Calculations on ZnCo4 (space group I4/m, #87) with LDA yield a magnetization M of 1.14 μB per atom.

Calculations on ZnScPO (space group R-3m, #166) with LDA yield a ΔEf of -1.92 eV atom⁻¹.

With r²SCAN, we obtain for InB3N4 (space group Pm, #6) a theoretical band gap of 0.39 eV.

Calculations on Ni7PdSi4 (space group I-42m) with mBEEF yield a ΔEf of -0.40 eV atom⁻¹.

Measurements on unstrained GaN (P63mc) find a volume of 11.52 Å³/atom (diffraction). With r²SCAN, we obtain for cubic GaN (+0.75% axial strain in the [111] direction) an atomic volume of 11.5 Å³/atom.

Calculations on ordered ZnSn0.5Si0.5O3 (space group R3, #146) ((11-20) in-plane biaxial strain of +3.6%) with HSE06 yield a theoretical band gap of 3.42 eV.

With r²SCAN, we obtain for AlRb2F6 (space group P-3m1, #164) a ΔEf of -3.09 eV atom⁻¹.

Calculations on Al3MoTi4 (space group I4/mmm, #139) with r²SCAN yield a ΔEf of -0.39 eV atom⁻¹.

Calculations on KYSSe (space group R3m) with PBEsol (remark: without LO-TO splitting) yield a highest phonon wavenumber at q = 0 (without LO–TO splitting) of 255 cm-1.

Calculations on Ga2Ru2YB (space group P4/mmm, #123) with WC yield a DOS within ~0.2 eV of EF of 0.332 states/eV per atom.

With HSE06, we obtain for Al2Si2S3O3 (space group P1, #1) (remark: doubtful: the cell and its end members may not have kept one structure) a ΔH_mix relative to AlSiO3 (P-31m) and AlSiS3 (P-31m) of 119.1 meV per atom.

Calculations on IrCoNb10 (space group C2/m, #12) with rMS-RPBEl yield a ΔEf of -0.13 eV atom⁻¹.

Calculations on CsSrIrH6 (space group F-43m) (on the lattice of CsBaIrH6) with DD-r2SCANH yield a theoretical band gap of 5.58 eV.

In the lab, unstrained SiO2 (C2/c) shows a volume of 12.67 Å³/atom (298 K, diffraction). With r²SCAN, we obtain for moganite (SiO2) (space group C2/c, #15) ((010) in-plane biaxial strain of +1%) an atomic volume of 12.9 Å³/atom.

With HSE06, we obtain for Hg3Cd3S2Se4 (space group P-3m1, #164) (lattice fixed to that of Cd3Sn3S2Se4) a DOS within ~0.4 eV of EF of 0.271 states/eV per atom.

Calculations on ScRbO2 (space group P63/mmc) with PBEsol yield a theoretical band gap of 0.87 eV.

With PBEsol, we obtain for Sn2Si2CGe3 (space group Amm2, #38) an atomic volume of 21.3 Å³/atom.

With PET-OMat-S (machine-learned potential), we obtain for TiWNb2C4 (space group P3m1, #156) (remark: without LO-TO splitting) a highest phonon wavenumber at q = 0 (without LO–TO splitting) of 697 cm-1.

Calculations on V2Pt3Zn (space group P4/mmm) with r²SCAN yield an atomic volume of 14.1 Å³/atom.

Calculations on Sc2GeTe (space group R-3m, #166) with r²SCAN (remark: doubtful) yield a room-temperature resistivity of 25.7 μΩ-cm.

In the lab, ZnBaGe (P63/mmc) shows a volume of 27.68 Å³/atom (diffraction). Calculations on ZnBaGe (space group P4/nmm, #129) with SevenNet-l3i5 (machine-learned potential) yield an atomic volume of 27.8 Å³/atom.

Calculations on TiSi3C4 (space group Amm2, #38) with PBEsol on HSE06 bands + spin-orbit coupling (remark: doubtful) yield a mean electron mobility transverse to the applied stress at room temperature of 723.0 cm2/V·s.

Calculations on PtPdRuTi (space group Pmmm, #47) with HSE06 (remark: doubtful: it includes the strain energy of another functional's geometry) yield a ΔEf of -0.66 eV atom⁻¹.

When unstrained GeO2 (rutile, P42/mnm) is measured, the optical gap is 5.35 eV (direct-allowed transition). Calculations on rutile GeO2 (space group P42/mnm) (+2% uniaxial strain along [001]) with r²SCAN yield a theoretical min. direct gap of 2.182 eV.